Calculated properties

L12 Pt3V
functional: SevenNet-0 (machine-learned potential)
ΔE_f: -0.5 eV per atom
experiment: Pt3V (I4/mmm): formation enthalpy = -110 kJ/mol (direct synthesis calorimetry at 1473 K)

ScTe2 [Immm], +1.5% uniaxial strain along [010], other dimensions held
functional: LDA
theoretical energy band gap: 0.0 eV